LiBaSeH (P4/nmm) | DFT (r2SCAN) | mass density: 3.976 g/cc | average nearest-neighbor distance: 2.596 Å | lattice constant a: 4.511 Å | unit-cell edge length c: 9.203 Å | mean first-shell distance ⟨R⟩ for the Se site: 2.494 Å
ZrAuGe (P-6m2) | DFT (r2SCAN) | mass density: 10.89 g/cc | average nearest-neighbor distance: 2.691 Å | lattice constant a: 4.409 Å | unit-cell edge length c: 6.535 Å | avg. NN distance at the Ge site (3 neighbors): 2.559 Å
dialuminum trisulfide (Cc) | hybrid DFT (HSE06) | mass density: 2.261 g/cc | average nearest-neighbor distance: 2.221 Å | lattice constant a: 11.34 Å | lattice parameter b: 6.497 Å | unit-cell edge length c: 7.027 Å | conventional-cell β: 121.6 deg [experiment: Al2S3 (β, P63mc): density 2.47 g/cm³]
LaSiAl (P63/mmc) | DFT-PBEsol | mass density: 4.824 g/cc | average nearest-neighbor distance: 2.712 Å | lattice constant a: 4.224 Å | unit-cell edge length c: 8.644 Å | avg. NN distance at the Si site (3 neighbors): 2.439 Å
YNbS4 (P2/c) | hybrid DFT (HSE06) | mass density: 3.968 g/cc | average nearest-neighbor distance: 2.442 Å | lattice constant a: 6.236 Å | lattice parameter b: 6.601 Å | unit-cell edge length c: 6.486 Å | conventional-cell β: 103.6 deg
CsKAg2Te2 (P-3m1) | DFT-PBEsol | mass density: 5.338 g/cc | average nearest-neighbor distance: 3.074 Å | lattice constant a: 4.744 Å | unit-cell edge length c: 10.26 Å | avg. NN distance at the Ag site (7 neighbors): 3.277 Å
Ta2Al3 (Fdd2) | DFT (r2SCAN) | mass density: 9.188 g/cc | average nearest-neighbor distance: 2.638 Å | lattice constant a: 9.144 Å | lattice parameter b: 13.20 Å | unit-cell edge length c: 5.306 Å | avg. NN distance at the Ta site (13 neighbors): 2.936 Å
MgZr3Pt2PdAl2 (Amm2) | DFT (r2SCAN) | mass density: 8.656 g/cc | average nearest-neighbor distance: 2.683 Å
SrCaAu2Zn (Imm2) | DFT (r2SCAN) | mass density: 7.951 g/cc | average nearest-neighbor distance: 2.885 Å | lattice constant a: 4.260 Å | lattice parameter b: 6.358 Å | unit-cell edge length c: 9.053 Å | avg. NN distance at the Au site (10 neighbors): 3.085 Å
Hf2MoAg (P4/mmm) | DFT (r2SCAN) | mass density: 12.28 g/cc | average nearest-neighbor distance: 2.872 Å | lattice constant a: 3.368 Å | unit-cell edge length c: 6.683 Å | avg. NN distance at the Ag site (14 neighbors): 3.149 Å
aluminium (P6/mmm) | DFT (r2SCAN) | mass density: 2.719 g/cc | average nearest-neighbor distance: 2.670 Å | lattice constant a: 4.562 Å | unit-cell edge length c: 2.743 Å | mean first-shell distance ⟨R⟩ for the Al site: 2.876 Å [experiment: Al (cubic, Fm-3m): density 2.7 g/cm³ (293 K)]
B2Al2NAs2P (P1) | hybrid DFT (HSE06) | mass density: 3.972 g/cc | average nearest-neighbor distance: 1.866 Å | lattice constant a: 4.956 Å | lattice parameter b: 4.968 Å | unit-cell edge length c: 5.677 Å | average distance between P and its 2 nearest neighbours: 2.006 Å
PtPdCo3Ni (R3m) | DFT (r2SCAN) | mass density: 12.02 g/cc | average nearest-neighbor distance: 2.484 Å | lattice constant a: 4.726 Å | unit-cell edge length c: 11.50 Å | average distance between Ni and its 6 nearest neighbours: 2.353 Å | average distance between Co and its 6 nearest neighbours: 2.360 Å
potassium aluminium molybdate (P-3m1) | hybrid DFT (HSE06) | mass density: 3.312 g/cc | average nearest-neighbor distance: 1.854 Å | lattice constant a: 5.551 Å | unit-cell edge length c: 7.252 Å | avg. NN distance at the K site (12 neighbors): 3.076 Å [experiment: density 3.4 g/cm³ (X-ray density), a = 5.545, c = 7.07 Å]
Al2SSe2 (Imm2) | DFT (r2SCAN) | mass density: 3.324 g/cc | average nearest-neighbor distance: 2.282 Å | lattice constant a: 3.831 Å | lattice parameter b: 11.41 Å | unit-cell edge length c: 5.576 Å | avg. NN distance at the Al site (4 neighbors): 2.369 Å
Ag2PbSTe2 (Cmc21) | DFT (r2SCAN) | mass density: 6.267 g/cc | average nearest-neighbor distance: 2.629 Å | lattice constant a: 13.56 Å | lattice parameter b: 7.594 Å | unit-cell edge length c: 7.311 Å | avg. NN distance at the Pb site (4 neighbors): 2.772 Å
MoRu2 (C2/c) | DFT-PBEsol | mass density: 11.80 g/cc | average nearest-neighbor distance: 2.636 Å | lattice constant a: 8.221 Å | lattice parameter b: 4.718 Å | unit-cell edge length c: 5.112 Å | conventional-cell β: 122.2 deg
ZnHg3Te4 (R3m) | DFT (r2SCAN) | mass density: 7.249 g/cc | average nearest-neighbor distance: 2.770 Å | lattice constant a: 4.564 Å | unit-cell edge length c: 44.86 Å | avg. NN distance at the Zn site (4 neighbors): 2.717 Å
monoclinic ZrO2 (P21/c) | DFT (r2SCAN) | mass density: 5.778 g/cc | average nearest-neighbor distance: 2.087 Å | lattice constant a: 5.154 Å | lattice parameter b: 5.226 Å | unit-cell edge length c: 5.331 Å | conventional-cell β: 99.41 deg [experiment: density 5.73 g/cm³ (monoclinic, free from Hf), a = 5.145, b = 5.208 Å (monoclinic (baddeleyite), on the paper's own axes)]
Zr2PtSi2 (P4/mbm) | DFT (r2SCAN) | mass density: 8.566 g/cc | average nearest-neighbor distance: 2.537 Å | lattice constant a: 6.383 Å | unit-cell edge length c: 4.128 Å | avg. NN distance at the Pt site (4 neighbors): 2.500 Å
Ba2MnZn2P2O2 (I4/mmm) | DFT (r2SCAN) | mass density: 5.538 g/cc | average nearest-neighbor distance: 2.413 Å | lattice constant a: 4.164 Å | avg. NN distance at the P site (4 neighbors): 2.492 Å
Hg3SSeTe (Cm) | DFT (r2SCAN) | mass density: 7.710 g/cc | average nearest-neighbor distance: 2.634 Å | lattice constant a: 14.61 Å | lattice parameter b: 4.409 Å | unit-cell edge length c: 6.202 Å | conventional-cell β: 115.0 deg
Mg2PbSnSe4 (P2/m) | DFT-PBEsol | mass density: 5.971 g/cc | average nearest-neighbor distance: 2.822 Å | lattice constant a: 7.033 Å | lattice parameter b: 4.063 Å | unit-cell edge length c: 7.116 Å | conventional-cell β: 109.2 deg
YCuP2 (I-4m2) | DFT-PBEsol | mass density: 5.228 g/cc | average nearest-neighbor distance: 2.414 Å | lattice constant a: 3.836 Å | unit-cell edge length c: 9.257 Å | avg. NN distance at the Cu site (4 neighbors): 2.262 Å
CSi2 (I41/amd) | DFT (r2SCAN) | mass density: 2.884 g/cc | average nearest-neighbor distance: 1.942 Å | lattice constant a: 3.311 Å | unit-cell edge length c: 14.32 Å | avg. NN distance at the C site (4 neighbors): 1.942 Å
Mg3HfTi2Ir3Ga3 (Imm2) | hybrid DFT (HSE06) | mass density: 10.26 g/cc | average nearest-neighbor distance: 2.668 Å | lattice constant a: 4.420 Å | lattice parameter b: 13.24 Å | unit-cell edge length c: 6.267 Å | average distance between Ti and its 8 nearest neighbours: 2.677 Å
In2Al2P3Sb (Cm) | DFT (r2SCAN) | mass density: 4.136 g/cc | average nearest-neighbor distance: 2.452 Å | lattice constant a: 13.62 Å | lattice parameter b: 4.146 Å | unit-cell edge length c: 7.183 Å | conventional-cell β: 99.61 deg
Cd4MgSe2Te3 (R3m) | DFT (r2SCAN) | mass density: 5.226 g/cc | average nearest-neighbor distance: 2.706 Å | lattice constant a: 4.505 Å | unit-cell edge length c: 55.03 Å | avg. NN distance at the Mg site (4 neighbors): 2.723 Å
Zn2HfSnO6 (R3) | DFT (r2SCAN) | mass density: 7.584 g/cc | average nearest-neighbor distance: 2.034 Å | lattice constant a: 5.312 Å | unit-cell edge length c: 14.08 Å | average distance between Sn and its 6 nearest neighbours: 2.081 Å | average distance between Hf and its 6 nearest neighbours: 2.098 Å
InAl3P4 (P-43m) | DFT (r2SCAN) | mass density: 3.064 g/cc | average nearest-neighbor distance: 2.398 Å | lattice constant a: 5.574 Å | avg. NN distance at the P site (4 neighbors): 2.415 Å
InYCu4 (F-43m) | DFT (r2SCAN) | mass density: 8.222 g/cc | average nearest-neighbor distance: 2.678 Å | lattice constant a: 7.179 Å | avg. NN distance at the In site (16 neighbors): 3.008 Å
Ba2SrCdS4 (Cmmm) | DFT (r2SCAN) | mass density: 4.287 g/cc | average nearest-neighbor distance: 2.931 Å | lattice constant a: 8.641 Å | lattice parameter b: 12.64 Å | unit-cell edge length c: 4.275 Å | avg. NN distance at the Cd site (6 neighbors): 3.027 Å